crystal; space group; system; observed; functional; remark; result
NiCo2Sn2; #156; -; -; MACE-MPA-0 (machine-learned potential); -; "GH 53.85 GPa; isotropic Young's modulus in the Voigt–Reuss–Hill (VRH) scheme 141.7 GPa; elastic modulus C11 211.8 GPa; elastic modulus C12 124.2 GPa; elastic modulus C13 57.23 GPa; elastic modulus C33 254.2 GPa"
GaAl2Sb3; #156; -; -; DFT-PBEsol; -; "GH 29.59 GPa; isotropic Young's modulus in the Voigt–Reuss–Hill (VRH) scheme 74.91 GPa; elastic modulus C11 97.96 GPa; elastic modulus C12 33.81 GPa; elastic modulus C13 28.08 GPa"
Hf6AlBSb; P-6; -; -; PET-OMat-S (machine-learned potential); -; "GH 73.91 GPa; isotropic Young's modulus in the Voigt–Reuss–Hill (VRH) scheme 184.2 GPa; elastic modulus C11 213.6 GPa; elastic modulus C12 60.45 GPa; elastic modulus C13 89.01 GPa; elastic modulus C33 184.5 GPa"
Mg2Ni; #140; -; -; MACE-MPA-0 (machine-learned potential); -; "GH 26.43 GPa; isotropic Young's modulus in the Voigt–Reuss–Hill (VRH) scheme 69.01 GPa; relative energy vs. the P6222 polymorph 4.65 meV per atom; VRH Poisson's ratio 0.305; aggregate compressional wave velocity VP 5.250 km/s; polycrystalline shear wave velocity 2.779 km/s"
CuAu-ordered In0.5Ga0.5P; -; -; -; DFT-PBEsol; -; "GH 40.36 GPa; isotropic Young's modulus in the Voigt–Reuss–Hill (VRH) scheme 102.6 GPa; elastic modulus C11 135.6 GPa; elastic modulus C12 30.55 GPa; elastic modulus C13 56.68 GPa"
Cs2PdI6; Fm-3m; on the lattice of Rb2PdI6; -; PET-OMat-S (machine-learned potential); -; "GH 5.37 GPa; isotropic Young's modulus in the Voigt–Reuss–Hill (VRH) scheme 13.84 GPa; elastic modulus C11 15.70 GPa; elastic modulus C12 8.56 GPa; elastic modulus C44 7.06 GPa; VRH Poisson's ratio 0.289"
ordered Hg0.25Zn0.75Ba0.5Ca0.5O2; #123; -; -; SevenNet-0 (machine-learned potential); -; "GH 34.62 GPa; isotropic Young's modulus in the Voigt–Reuss–Hill (VRH) scheme 90.23 GPa; elastic modulus C11 150.9 GPa; elastic modulus C12 95.27 GPa; elastic modulus C13 25.40 GPa; elastic modulus C33 120.1 GPa"
AgIrCo2; P4/mmm; -; -; PET-OMat-S (machine-learned potential); -; "GH 68.72 GPa; isotropic Young's modulus in the Voigt–Reuss–Hill (VRH) scheme 182.3 GPa; elastic modulus C11 246.2 GPa; elastic modulus C12 132.4 GPa; elastic modulus C13 153.0 GPa; elastic modulus C33 210.0 GPa"
ordered W0.5Mo0.5B2; #166; -; -; PET-OMAD-S (machine-learned potential); -; "GH 210.1 GPa; isotropic Young's modulus in the Voigt–Reuss–Hill (VRH) scheme 510.6 GPa; elastic modulus C11 547.7 GPa; elastic modulus C12 132.0 GPa; elastic modulus C13 177.6 GPa; elastic modulus C33 630.4 GPa"
YCd4AsO4; #123; -; -; DFT-PBE; -; "GH 32.33 GPa; isotropic Young's modulus in the Voigt–Reuss–Hill (VRH) scheme 85.74 GPa; elastic modulus C11 135.0 GPa; elastic modulus C12 84.47 GPa; elastic modulus C13 47.04 GPa; elastic modulus C33 121.9 GPa"
AlB2-type hafnium diboride; #191; -; shear modulus 223 GPa (ceramic), Young's modulus 500 GPa (polycrystal); PET-MAD-S 1.6 (machine-learned potential); -; "GH 208.2 GPa; isotropic Young's modulus in the Voigt–Reuss–Hill (VRH) scheme 457.1 GPa; elastic modulus C11 457.9 GPa; elastic modulus C12 3.27 GPa; elastic modulus C13 92.85 GPa; elastic modulus C33 414.5 GPa"
ordered CoGe0.25Si0.75; #4; -; -; SevenNet-l3i5 (machine-learned potential); -; "GH 67.66 GPa; isotropic Young's modulus in the Voigt–Reuss–Hill (VRH) scheme 181.1 GPa"
GaAlNSb; #26; -; -; MACE-MPA-0 (machine-learned potential); doubtful: it relaxed to a cell whose proportions differ from the given one's by over 8%; "GH 24.62 GPa; isotropic Young's modulus in the Voigt–Reuss–Hill (VRH) scheme 66.96 GPa"
epsilon-indium monoselenide; -; -; -; DFT (LDA); -; "GH 15.41 GPa; isotropic Young's modulus in the Voigt–Reuss–Hill (VRH) scheme 39.32 GPa; elastic modulus C11 70.50 GPa; elastic modulus C12 24.36 GPa; elastic modulus C13 15.32 GPa; elastic modulus C33 33.56 GPa"
Ga2AlAs3; #8; 50% unlike-species pairs, Cm ordering; -; SevenNet-0 (machine-learned potential); -; "GH 28.76 GPa; isotropic Young's modulus in the Voigt–Reuss–Hill (VRH) scheme 74.57 GPa"
magnesium antimonide; #164; -; shear modulus 15.7 GPa (resonant ultrasound spectroscopy), Young's modulus 41 GPa (approximate value); DFT-PBE; -; "GH 16.54 GPa; isotropic Young's modulus in the Voigt–Reuss–Hill (VRH) scheme 43.87 GPa; elastic modulus C11 72.53 GPa; elastic modulus C12 36.63 GPa; elastic modulus C13 21.19 GPa; elastic modulus C33 76.78 GPa"
VNbSi2; #47; -; -; MACE-MPA-0 (machine-learned potential); -; "GH 70.60 GPa; isotropic Young's modulus in the Voigt–Reuss–Hill (VRH) scheme 187.5 GPa; VRH Poisson's ratio 0.328; aggregate compressional wave velocity VP 6.944 km/s; polycrystalline shear wave velocity 3.514 km/s; elastic Debye temperature θD 480.7 K"
SnSi4Ge5; R3m; -; -; MACE-MPA-0 (machine-learned potential); -; "GH 36.82 GPa; isotropic Young's modulus in the Voigt–Reuss–Hill (VRH) scheme 94.74 GPa; elastic modulus C11 126.9 GPa; elastic modulus C12 48.72 GPa; elastic modulus C13 42.94 GPa; elastic modulus C33 142.8 GPa"
In2GeHfO7; Cm; -; -; MACE-MPA-0+D3(BJ) (machine-learned potential); -; "GH 38.25 GPa; isotropic Young's modulus in the Voigt–Reuss–Hill (VRH) scheme 102.7 GPa; VRH Poisson's ratio 0.343; aggregate compressional wave velocity VP 5.062 km/s; polycrystalline shear wave velocity 2.475 km/s; elastic Debye temperature θD 340.8 K"
ordered NiGe0.25Si0.75; #146; -; -; PET-OMat-S (machine-learned potential); -; "GH 34.64 GPa; isotropic Young's modulus in the Voigt–Reuss–Hill (VRH) scheme 97.04 GPa; elastic modulus C11 231.3 GPa; elastic modulus C12 130.8 GPa; elastic modulus C13 135.8 GPa; elastic modulus C33 202.0 GPa"
Pb2CdSeTe2; #156; 3 GPa; -; DFT (LDA); -; "GH 24.90 GPa; isotropic Young's modulus in the Voigt–Reuss–Hill (VRH) scheme 66.69 GPa; elastic modulus C11 100.1 GPa; elastic modulus C12 49.02 GPa; elastic modulus C13 59.47 GPa; elastic modulus C33 86.64 GPa"
Ba3ZrPb2O9; #164; -; -; MACE-MPA-0 (machine-learned potential); -; "GH 62.67 GPa; isotropic Young's modulus in the Voigt–Reuss–Hill (VRH) scheme 159.6 GPa; elastic modulus C11 198.7 GPa; elastic modulus C12 74.85 GPa; elastic modulus C13 79.53 GPa; elastic modulus C33 192.6 GPa"
ordered LuAs0.75P0.25; #221; -; -; DFT-PBEsol; doubtful; "GH 65.84 GPa; isotropic Young's modulus in the Voigt–Reuss–Hill (VRH) scheme 158.7 GPa; elastic modulus C11 226.1 GPa; elastic modulus C12 21.50 GPa; elastic modulus C44 48.65 GPa; VRH Poisson's ratio 0.205"
In2AlN3; #119; -; -; DFT-PBEsol; -; "GH 68.25 GPa; isotropic Young's modulus in the Voigt–Reuss–Hill (VRH) scheme 178.6 GPa; elastic modulus C11 272.0 GPa; elastic modulus C12 63.95 GPa; elastic modulus C13 130.3 GPa"
ordered GaTe0.5Se0.5; #187; -; -; PBE+D3(BJ); -; "GH 19.16 GPa; isotropic Young's modulus in the Voigt–Reuss–Hill (VRH) scheme 47.27 GPa; elastic modulus C11 80.81 GPa; elastic modulus C12 21.99 GPa; elastic modulus C13 11.98 GPa; elastic modulus C33 36.06 GPa"
Cu2AlGaO4; P-3m1; -; -; DFT-r2SCAN; -; "GH 76.29 GPa; isotropic Young's modulus in the Voigt–Reuss–Hill (VRH) scheme 200.7 GPa; elastic modulus C11 286.0 GPa; elastic modulus C12 88.27 GPa; elastic modulus C13 100.4 GPa"
Cd4HgSe2Te3; Imm2; -; -; Stillinger-Weber (force field); -; "GH 21.83 GPa; isotropic Young's modulus in the Voigt–Reuss–Hill (VRH) scheme 56.61 GPa; VRH Poisson's ratio 0.297; aggregate compressional wave velocity VP 3.458 km/s; polycrystalline shear wave velocity 1.859 km/s; elastic Debye temperature θD 196.1 K"
rutile SnO2; P42/mnm; -; shear modulus 101.7 GPa, Young's modulus 262 GPa (single crystal, Voigt-Reuss-Hill average of ultrasonic elastic constants); DFT-PBEsol; -; "GH 71.73 GPa; isotropic Young's modulus in the Voigt–Reuss–Hill (VRH) scheme 190.2 GPa"
InGaAlAs3; P3m1; -; -; GFN1-xTB (tight binding); -; "GH 17.56 GPa; isotropic Young's modulus in the Voigt–Reuss–Hill (VRH) scheme 48.02 GPa; elastic modulus C11 92.30 GPa; elastic modulus C12 45.73 GPa; elastic modulus C13 42.61 GPa; elastic modulus C33 96.83 GPa"
ordered BaTi0.5Zr0.5O3; #123; cell parameters taken from Ba2HfZrO6; -; SevenNet-l3i5 (machine-learned potential); -; "GH 80.67 GPa; isotropic Young's modulus in the Voigt–Reuss–Hill (VRH) scheme 199.1 GPa; elastic modulus C11 230.5 GPa; elastic modulus C12 76.35 GPa; elastic modulus C13 73.28 GPa; elastic modulus C33 216.0 GPa"
Li2NbBiO6; #146; -; -; MACE-MPA-0 (machine-learned potential); -; "GH 29.27 GPa; isotropic Young's modulus in the Voigt–Reuss–Hill (VRH) scheme 77.71 GPa; elastic modulus C11 158.3 GPa; elastic modulus C12 75.32 GPa; elastic modulus C13 26.50 GPa; elastic modulus C33 121.5 GPa"
ordered GaP0.8Sb0.2; #82; -; -; MACE-MPA-0 (machine-learned potential); -; "GH 42.26 GPa; isotropic Young's modulus in the Voigt–Reuss–Hill (VRH) scheme 106.6 GPa; elastic modulus C11 122.5 GPa; elastic modulus C12 46.46 GPa; elastic modulus C13 53.44 GPa; elastic modulus C33 118.8 GPa"